Simulation summary

Formula  Space group  Method  Remark  V/N [Å^3/atom]  experiment
Bi6Cu3S10I  Pnma  optB86b-vdW  -  23.8  volume 23.98 Å³/atom (296 K, diffraction)
RbBiGeS4  P21/c  DFT-PBEsol  -  26.9  volume 27.41 Å³/atom (153 K, diffraction)
dicalcium cuprate  Immm  revPBE  -  13.2  volume 12.56 Å³/atom (diffraction)
Mn4Nb2O9  P-3c1  r2SCAN+rVV10  -  11.4  volume 11.74 Å³/atom (diffraction)
Fe2MnGa  Fm-3m  BLYP  -  12.0  -
body-centered orthorhombic beryllium dihydride  -  vdW-DF2  -  8.6  volume 8.09 Å³/atom (diffraction)
Zn2Mo3O8  P63mc  revPBE+D3  -  11.1  volume 10.94 Å³/atom (diffraction)
Zr2Ag  I4/mmm  vdW-DF3-opt2  -  20.9  volume 21.08 Å³/atom (diffraction)
chalcopyrite silver aluminium diselenide  -  LAK  -  25.8  volume 23.83 Å³/atom (diffraction)
potassium lead chloride  P21/c  DFT-PBEsol  it relaxed far from the starting structure  26.8  volume 27.44 Å³/atom (diffraction)
Na3Li(SO4)2·6H2O  R3c  DFT-HSE06  -  9.8  -
YNiSb  F-43m  rVV10  -  21.9  volume 20.96 Å³/atom (diffraction)
X2-yttrium oxyorthosilicate  C2/c  BLYP  -  14.2  volume 13.83 Å³/atom (diffraction)
hexavanadium tridecaoxide  C2/m  rev-vdW-DF2  -  11.4  volume 11.49 Å³/atom (diffraction)
Co2FeGa  Fm-3m  optB86b-vdW  -  11.4  volume 11.80 Å³/atom (diffraction)
bismuth tellurium iodide  P3m1  revPBE  it relaxed far from the starting structure  56.4  -